First-principles data

holmium silver sulfide HoAgS<sub>2</sub> [P3m1] by r2SCAN+rVV10 -> heat of formation -1.56 eV atom⁻¹
lithium hafnium tungsten oxide Li<sub>2</sub>HfWO<sub>6</sub> [Pc] by r2SCAN -> atomic volume 10.9 A^3/atom
radium zirconium sulfide Ra<sub>2</sub>ZrS<sub>4</sub> [Pnma] by r2SCAN -> atomic volume 31.8 A^3/atom
calcium platinum germanide Ca<sub>3</sub>Pt<sub>2</sub>Ge<sub>3</sub> [Cmcm] by PBEsol -> atomic volume 20.6 A^3/atom
barium yttrium cobalt oxide BaY<sub>2</sub>CoO<sub>5</sub> [Pnma] by r2SCAN+U -> net spin moment 0.00 μB/atom
η-carbide-type Ti<sub>3</sub>Cu<sub>3</sub>O by r2SCAN -> heat of formation -0.91 eV atom⁻¹
Hf5Al3C [P63/mcm] by r2SCAN+rVV10 -> equilibrium crystal shape (ECS) elongation 1.07, flatness of the Wulff construction 1, percentage of total facet area from the dominant form in the equilibrium morphology 31 %, ⟨γ⟩_Wulff 2.21 J/m2, formation energy of a 5 nm nanoparticle -0.223 eV atom⁻¹, Wadell sphericity of the Wulff polyhedron 0.97
AgIn<sub>3</sub>As<sub>2</sub>Te<sub>2</sub> [P-4m2] by HSE06 with spin-orbit coupling -> calculated E<sub>g</sub> 0.25 eV
Bi<sub>8</sub>Zn<sub>16</sub>V<sub>7</sub>SbO<sub>48</sub> [P1] by r2SCAN -> theoretical density 6.29 g/cm³, signed distance to the hull of all other phases (positive above) 21 meV/atom, cohesive energy of the solid 4.53 eV atom⁻¹
Mg(ClO<sub>3</sub>)<sub>2</sub>·2H<sub>2</sub>O [P2<sub>1</sub>/c] by a hybrid's calculation of manganese's light (HSE06 ΔSCF on r2SCAN+U's structure, scaled to measurement) -> Mn²⁺ emission energy 1.709 eV
Hg24Zn7TaSe32 [I-42m] by r2SCAN+rVV10 -> heat of formation -0.34 eV atom⁻¹
ytterbium boride YbB<sub>12</sub> [Fm-3m] by r2SCAN -> equilibrium crystal shape (ECS) elongation 1, flatness of the Wulff construction 1, ⟨γ⟩_Wulff 2.69 J/m2, formation energy of a 5 nm nanoparticle -0.067 eV atom⁻¹, Wadell sphericity of the Wulff polyhedron 0.98
YBi12O20 [I23] by r2SCAN -> net spin moment 0.00 μB/atom
Lu12OsTa3O28 [C2] by r2SCAN -> heat of formation -3.50 eV atom⁻¹
Heusler Co2FeGe [Fm-3m], (110) surface by RPBE -> oxygen adsorption energy calculated with the RPBE functional 0.03 eV, carbon adsorption energy calculated with the RPBE functional 1.77 eV, ΔE_C* − ΔE_O* (RPBE) 1.735 eV
hafnium technetium oxide Hf<sub>15</sub>TcO<sub>32</sub> [Cm] by r2SCAN (remark: the magnetic order is undecided) -> largest local moment 1.66 Bohr magnetons, J<sub>s</sub> 0.07 T, ferromagnetic stabilization energy relative to the lowest competing magnetic order 0.0 meV per magnetic atom
Re2C [Pbcn] by r2SCAN -> calculated E<sub>g</sub> 0.00 eV
Ho2Co2Ga [Immm] by r2SCAN -> modulus of elasticity in shear 36 GPa, modulus of elasticity in tension 96 GPa
BaCu<sub>2</sub>GeS<sub>4</sub> [P3<sub>1</sub>21] by r2SCAN+rVV10 -> net spin moment 0.00 μB/atom
In2O3 [Pbcn], (100) surface by band alignment (HSE06, as a correction to r2SCAN+rVV10) (remark: about 1.4 eV less on a face of like energy) -> HSE06 limiting barrier height for carriers from CdTe -0.27 eV, ΔE<sub>c</sub> relative to CdTe (HSE06, most stable surface) -0.27 eV
LiGaSi<sub>2</sub>O<sub>6</sub> clinopyroxene [C2/c], (110) face, atoms: as cut by r2SCAN -> semilocal ionization energy 7.31 eV, electron affinity (semilocal DFT) 1.97 eV
barium silver mercury fluoride BaAg<sub>2</sub>HgF<sub>6</sub> [Cmmm], (021) face by r2SCAN -> ionization energy 5.46 eV
yttrium copper oxide Y<sub>3</sub>CuO [Cmcm] by PBEsol -> net spin moment 0.00 μB/atom
Er-Rh-Al compound Er<sub>2</sub>Rh<sub>2</sub>Al [Immm], (001) face by r2SCAN -> r²SCAN adsorption energy of H -0.50 eV, r2SCAN-calculated adsorption energy E<sub>ads</sub> for CH<sub>3</sub> 0.00 eV, E<sub>ads</sub>(H) − E<sub>ads</sub>(CH<sub>3</sub>) (r²SCAN) -0.49 eV